DFT results

Within DFT (PBE), Zr9CoNi6In14 (Fm-3m) is found to have a net magnetic moment μ of 0.00 Bohr magnetons per atom. Al2TaVO8 (Cm) was studied in r²SCAN+rVV10, where its directionally averaged hole effective mass (harmonic mean) equals 3.201 m_0. CsAsF$_{6}$ (R$\bar{3}$) was studied in DFT (PBE), where its V/N equals 18.9 A^3/atom. ScInN2 (R-3m) (+2% biaxial strain in the (0001) plane, other dimensions held) was studied in r²SCANh, where its calculated smallest direct gap equals 3.052 eV. Within DFT (PBE), orthorhombic FeS$_{2}$ is found to have a V/N of 13.5 A^3/atom. In experiments on FeS2 (Pnnm), the volume is 13.61 Å³/atom (diffraction). Within SCAN, ScGaN$_{2}$ (P3m1) (at the lattice parameters of InGaN$_{2}$) is found to have a conduction-band effective mass of 0.21 m_0. Within DFT (PBEsol), GaAl$_{6}$P$_{7}$ (R3m) (+2% uniaxial deformation along [1$\bar{1}$00]) is found to have a V/N of 20.6 A^3/atom. Cr3Si-type Nb$_{3}$Al (-1% (001) biaxial strain) was studied in DFT (PBEsol), where its near-Fermi-level density of states (DOS, window half-width ≈ 0.2 eV) equals 1.346 states/eV per atom, its strain-induced change in total energy equals 1.151 meV atom⁻¹ and its mean biaxial stress (tension positive) equals -2.281 GPa. Mo$_{2}$Ag$_{2}$Cu (I4mm) was studied in DFT (PBE), where its bulk modulus equals 164 GPa. Within optB88-vdW, Zr$_{2}$Si$_{3}$C$_{3}$Sn$_{2}$ (P3m1) is found to have a near-Fermi-level density of states (DOS, window half-width ≈ 0.2 eV) of 0.546 states/eV per atom. Within r²SCAN+rVV10, InOH (Fddd) is found to have a V/N of 11.8 A^3/atom. InB$_{7}$N$_{8}$ (Amm2) (under an applied pressure of 1 GPa) was studied in PBE0@PBE, where its calculated VBM–CBM gap equals 3.13 eV.